When orthorhombic K₂NaH₂F [Cmcm, orthorhombic] is calculated with DFT (PBEsol), the average electronic part of the relative permittivity is 2.643 and the long-wavelength index of refraction (isotropic average) is 1.626.

When tetragonal ZnTe [P4₂/mnm, tetragonal] is calculated with DFT (r2SCAN), the average electronic part of the relative permittivity is 7.321 and the long-wavelength index of refraction (isotropic average) is 2.706. In experiments on ZnTe (F-43m), the electronic permittivity is 7.28 (300 K) and the refractive index is 3.1 (single crystal, at 590 nm).

When monoclinic BaSr₂CaSe₄ [P2/m, monoclinic] is calculated with r2SCAN+D3(BJ)-ATM, the average electronic part of the relative permittivity is 4.863 and the long-wavelength index of refraction (isotropic average) is 2.205.

When rhombohedral Mg₃ZnSn₂O₈ [R3̄m, rhombohedral] is calculated with DFT (PBEsol) (remark: doubtful), the average electronic part of the relative permittivity is 4.301, the directionally averaged lattice thermal conductivity κL at 300 K is 17.51 W m⁻¹ K⁻¹, the basal-plane (⊥ c) lattice thermal conductivity at T = 300 K is 18.07 W m⁻¹ K⁻¹, the c-axis κ_lat at 300 K is 16.39 W m⁻¹ K⁻¹, the κl,avg (300 K, no isotope scattering) is 17.96 W m⁻¹ K⁻¹ and the long-wavelength index of refraction (isotropic average) is 2.074.

We ran DFT (PBEsol) on beta-Si₃N₄ and found that its average electronic part of the relative permittivity is 4.317, its long-wavelength index of refraction (isotropic average) is 2.078 and its birefringence n∥ − n⊥ relative to the optic axis is 0.019. When it is measured, the electronic permittivity is 4 and the refractive index is 2.05 (β, at 589 nm, least principal value).

We ran BLYP on trigonal ScSnIO₆ [P312, trigonal] (under biaxial strain of +2.4% in the (0001) plane) (remark: doubtful) and found that its average electronic part of the relative permittivity is 5.382 and its long-wavelength index of refraction (isotropic average) is 2.320.

We ran DFT (PBEsol) on hexagonal KBeSb [P6̄m2, hexagonal] (remark: doubtful) and found that its average electronic part of the relative permittivity is 7.835 and its long-wavelength index of refraction (isotropic average) is 2.799.

When tetragonal MgHgTe₂ [I4̄2d, tetragonal] (1 GPa) is calculated with EV93, the average electronic part of the relative permittivity is 7.643 and the long-wavelength index of refraction (isotropic average) is 2.765.

When CdMg4O5 [I-4m2] (+2.25% shear strain between [001] and [100]) is calculated with r2SCAN+D4, the average electronic part of the relative permittivity is 3.245 and the long-wavelength index of refraction (isotropic average) is 1.802.

When orthorhombic BaSrAl₄S₄Se₄ [C222, orthorhombic] is calculated with DFT (PBEsol), the average electronic part of the relative permittivity is 5.134 and the long-wavelength index of refraction (isotropic average) is 2.266.

We ran r2SCAN+D3(BJ) on trigonal Ca₃SrNb₂O₉ [P3̄m1, trigonal] and found that its average electronic part of the relative permittivity is 3.708, its long-wavelength index of refraction (isotropic average) is 1.925 and its birefringence n∥ − n⊥ relative to the optic axis is -0.155.

When orthorhombic CsRb₂AuF₄ [Imm2, orthorhombic] is calculated with DFT (PBEsol) (remark: doubtful), the average electronic part of the relative permittivity is 2.791 and the long-wavelength index of refraction (isotropic average) is 1.671.

When monoclinic PbCd₃Se₃S [Cm, monoclinic] is calculated with DFT (PBEsol), the average electronic part of the relative permittivity is 7.344 and the long-wavelength index of refraction (isotropic average) is 2.710.

We ran DFT (PBEsol) on B8P3As4Sb [Pm] (remark: doubtful) and found that its average electronic part of the relative permittivity is 10.00 and its long-wavelength index of refraction (isotropic average) is 3.163.

When rhombohedral CsScC₂S₆ [R3̄, rhombohedral] (with the lattice vectors of CsAlC₂S₆) is calculated with DFT (PBEsol) (remark: doubtful), the average electronic part of the relative permittivity is 5.972 and the long-wavelength index of refraction (isotropic average) is 2.444.

We ran DFT (PBEsol) on KInS [P21/m] (+1% biaxial strain in the (001) plane) (remark: doubtful) and found that its average electronic part of the relative permittivity is 7.321 and its long-wavelength index of refraction (isotropic average) is 2.706.

We ran DFT (PBEsol) on KLaSSe [R3m] and found that its average electronic part of the relative permittivity is 5.166, its long-wavelength index of refraction (isotropic average) is 2.273 and its birefringence n∥ − n⊥ relative to the optic axis is -0.335.

When hexagonal La₂O₃ [P3̄m1, trigonal] is calculated with DFT (r2SCAN), the average electronic part of the relative permittivity is 4.450, the long-wavelength index of refraction (isotropic average) is 2.110 and the birefringence n∥ − n⊥ relative to the optic axis is -0.028. Experiment gives it an electronic permittivity of 4 (from refractive index squared) and a refractive index of 2.03 (at 589 nm).

When rhombohedral SrTiF₆ [R3̄m, rhombohedral] is calculated with DFT (LDA), the average electronic part of the relative permittivity is 2.696, the long-wavelength index of refraction (isotropic average) is 1.642 and the birefringence n∥ − n⊥ relative to the optic axis is 0.046.

When tetragonal Al₂TeSe₄ [I4/m, tetragonal] is calculated with DFT (PBEsol), the average electronic part of the relative permittivity is 9.593 and the long-wavelength index of refraction (isotropic average) is 3.097.

We ran DFT (r2SCAN) on orthorhombic Ba₂CaF₆ [Immm, orthorhombic] and found that its average electronic part of the relative permittivity is 2.267 and its long-wavelength index of refraction (isotropic average) is 1.506.

When orthorhombic Sr₄SiGeO₈ [F222, orthorhombic] is calculated with AK13, the average electronic part of the relative permittivity is 2.773 and the long-wavelength index of refraction (isotropic average) is 1.665.

When monoclinic BaSrLu₂Se₆ [Cm, monoclinic] is calculated with r2SCAN+D3(BJ), the average electronic part of the relative permittivity is 5.882 and the long-wavelength index of refraction (isotropic average) is 2.425.

When tetragonal ZrSi₃C₄ [P4̄m2, tetragonal] is calculated with AK13, the average electronic part of the relative permittivity is 8.730 and the long-wavelength index of refraction (isotropic average) is 2.955.